First-principles data

Formula & Symmetry & measured & Theory & Remark & Result \\
\hline
CaLa$_{2}$ZrO$_{6}$ & #148 & - & DFT-r2SCAN & - & NN Zr–O separation 2.10 Å; NN Ca–O separation 2.32 Å; NN La–O separation 2.35 Å \\
CaCu2Ge & P63/mmc & - & DFT-r2SCAN & - & volume 18 Å^3/atom \\
ZrSbSe & #71 & - & DFT-r2SCAN & - & Bader volume averaged over Zr sites 14.6 Å3; Bader volume averaged over Sb sites 28.8 Å3; Bader volume averaged over Se sites 27.3 Å3 \\
C10H9N3O2 & P21 & - & r²SCAN+rVV10 & - & NN H–O separation 1.02 Å; NN C–H separation 1.08 Å; NN C–O separation 1.22 Å; NN C–N separation 1.32 Å; C–C nearest-neighbor distance 1.39 Å \\
FeNi$_{14}$Ir & #38 & - & DFT-r2SCAN & - & Ni–Ni nearest-neighbor distance 2.45 Å; NN Fe–Ni separation 2.49 Å; NN Ni–Ir separation 2.49 Å \\
BaSrZnSe$_{3}$ & #62 & - & r²SCAN+rVV10 & - & E_above_hull 27 meV/atom; energy of cohesion 4.18 eV per atom; density 5.20 g/cm^3 \\
C$_{16}$H$_{12}$Cl$_{2}$OS & #4 & - & DFT-HSE06 & - & theoretical minimum vertical gap between the valence and conduction bands 2.28 eV; theoretical E$_{gap}$ with SO coupling 2.15 eV \\
LaFe$_{4}$Al$_{8}$ & #139 & - & DFT-r2SCAN & - & largest sphere-integrated spin magnetic moment 2.22 μB; min E(other magnetic orders) − min E(altermagnetic orders) -16 meV per magnetic atom \\
YTiGa & #129 & - & DFT-r2SCAN & - & NN Ti–Ga separation 2.76 Å; NN Y–Ga separation 3.04 Å \\
MnCu3Zn12 & P4/mmm & - & DFT-r2SCAN & - & bulk modulus 110 GPa \\
RbHgMnBr$_{5}$ & #15 & - & r²SCAN+U+rVV10 & - & Bader volume averaged over Rb sites 28.8 Å3; Bader volume averaged over Hg sites 22.0 Å3; Bader volume averaged over Mn sites 15.2 Å3; Bader volume averaged over Br sites 39.8 Å3 \\
NaCuCrTe3 & P21/m & - & r²SCAN+rVV10 & - & Bader partial charge averaged over Na sites 0.85 e; Bader partial charge averaged over Cu sites 0.18 e; Bader partial charge averaged over Cr sites 1.01 e; Bader partial charge averaged over Te sites -0.68 e \\
alpha-BiI & C2/m & - & r²SCAN+rVV10 & - & DOS effective mass m$_{d}$* of the conduction band 0.45 mₑ; effective density of states in the conduction band at 300 K 7.5e+18 cm⁻³; splitting between the lowest and second-lowest conduction bands 0.03 eV; effective mass of holes 0.70 mₑ; effective hole mass for density of states calculations 0.93 mₑ; effective DOS N$_{v}$ (T = 300 K) 2.2e+19 cm⁻³ \\
Rb$_{2}$LiGaCl$_{6}$ & #164 & - & r²SCAN+rVV10 & - & electric field gradient V$_{zz}$ at Rb 1.97 ×10²¹ V/m²; Rb quadrupolar asymmetry parameter η$_{Q}$ 0.00; magnitude of the Rb quadrupole coupling constant 6.36 MHz; maximum rubidium nuclear quadrupole resonance (NQR) frequency 3.18 MHz; electric field gradient V$_{zz}$ at Li 0.055 ×10²¹ V/m²; Li quadrupolar asymmetry parameter η$_{Q}$ 0.00 \\
BaY$_{4}$Ag$_{5}$ & #123 & - & DFT-r2SCAN & - & L* (CIELAB colour) 67; CIELAB red-green coordinate a* 6; b* (CIELAB color) -2; colour coordinate C* (CIELAB) 6 \\
Rb$_{2}$CaCeO$_{4}$ & #10 & - & DFT-HSE06 & - & theoretical minimum vertical gap between the valence and conduction bands 4.09 eV; theoretical E$_{gap}$ with SO coupling 3.98 eV \\
Fr$_{2}$EuF$_{4}$ & #139 & - & DFT-r2SCAN & - & ε″ (interband, 0.5 eV) 0.10; ε″ (interband, 0.75 eV) 0.08; ε″ (interband, 1 eV) 0.08; ε″ (interband, 1.25 eV) 0.11; ε″ (interband, 1.5 eV) 0.19; ε″ (interband, 2 eV) 0.37 \\
V$_{5}$W$_{4}$Mn & #123 & - & DFT-r2SCAN & - & spontaneous magnetization 0.020 T; spin polarization ratio at the Fermi level 2 % \\
HfPd$_{6}$Sb & #123 & - & DFT-r2SCAN & - & magnitude of the Sb quadrupole coupling constant 40.9 MHz; maximum antimony nuclear quadrupole resonance (NQR) frequency 12.3 MHz \\
hafnium germanate & #141 & - & DFT-r2SCAN & - & Bader volume averaged over Hf sites 9.6 Å3; Bader volume averaged over Ge sites 7.8 Å3; Bader volume averaged over O sites 13.1 Å3 \\
Ti4Rh7Ge6 & Im-3m & - & DFT-r2SCAN & - & n(Ge 4p) per atom summed over filled states 2.9; centroid of the occupied Ge 4p PDOS (E$_{F}$ = 0) -4.16 eV \\
Rb$_{3}$NaMn$_{2}$Br$_{8}$ & #164 & - & r²SCAN+U+rVV10 & - & Bader volume averaged over Rb sites 31.5 Å3; Bader volume averaged over Na sites 8.9 Å3; Bader volume averaged over Mn sites 14.8 Å3; Bader volume averaged over Br sites 44.2 Å3 \\
Zr$_{6}$AsSe$_{2}$ & #58 & - & DFT-r2SCAN & - & E$_{f}$ -1.1 eV per atom \\
Sc$_{3}$Hf$_{3}$NbN$_{8}$ & #166 & - & DFT-r2SCAN & - & electronic density of states N(E$_{F}$) with SO coupling 0.16 per eV per atom; cohesive energy per atom with spin-orbit coupling (SOC) 6.87 eV per atom \\
UY$_{3}$Na$_{4}$Se$_{8}$ & #166 & - & DFT-HSE06 & - & theoretical VBM–CBM gap 1.1 eV \\
BaRh2P2 & I4/mmm & Debye temperature 268 K (polycrystal, calorimetric, T^3 term of the specific heat) & DFT-r2SCAN & metallic, and in good metals electrons carry most of the heat & electron thermal conductivity k$_{e}$ at 300 K (WF law) 20 W m-1 K-1; ratio of bulk modulus to shear modulus 1.90; longitudinal sound velocity 4.87 km s⁻¹; shear wave velocity 2.71 km s⁻¹; mean sound velocity v$_{m}$ 3.01 km s⁻¹; θ$_{D}$ 331 K; minimum lattice thermal conductivity 0.78 W m-1 K-1 \\
Sc$_{2}$Au$_{6}$Zn & #136 & - & DFT-r2SCAN & - & n(Sc 3d) per atom summed over filled states 2.0; centroid of the occupied Sc 3d PDOS (E$_{F}$ = 0) -2.90 eV; n(Au 5d) per atom summed over filled states 9.7; centroid of the occupied Au 5d PDOS (E$_{F}$ = 0) -4.96 eV; n(Zn 3d) per atom summed over filled states 10; centroid of the occupied Zn 3d PDOS (E$_{F}$ = 0) -7.72 eV \\
Cu$_{5}$Al$_{2}$ & #66 & - & DFT-r2SCAN & - & optical reflectivity R at 450 nm 48 %; optical reflectivity R at 550 nm 77 %; optical reflectivity R at 633 nm 80 %; optical reflectivity R at 650 nm 80 % \\
Ca$_{6}$Si$_{2}$ON & #225 & - & DFT-r2SCAN & - & real part of the dielectric function at 633 nm 7.6; ε″(633 nm) 2.0 \\
TlAuBr$_{2}$Cl$_{2}$ & #15 & - & r²SCAN with spin–orbit coupling & - & valence-band spin-splitting energy 0.00 meV; valence-band spin-splitting constant 0.00 eV Å; spin splitting Δ$_{CB}$ 0.00 meV; CB spin-splitting coefficient α 0.00 eV Å \\
Y$_{12}$Fe$_{6}$In & #204 & - & DFT-r2SCAN & - & Fe–Fe nearest-neighbor distance 2.19 Å; NN Y–Fe separation 2.78 Å; NN Y–In separation 3.48 Å \\
Tl$_{2}$LaAcS$_{4}$ & #10 & - & r²SCAN+rVV10 & - & E_above_hull 30 meV/atom; energy of cohesion 4.86 eV per atom; density 6.28 g/cm^3; ΔH$_{f}$ (incl. SOC) -1.685 eV per atom \\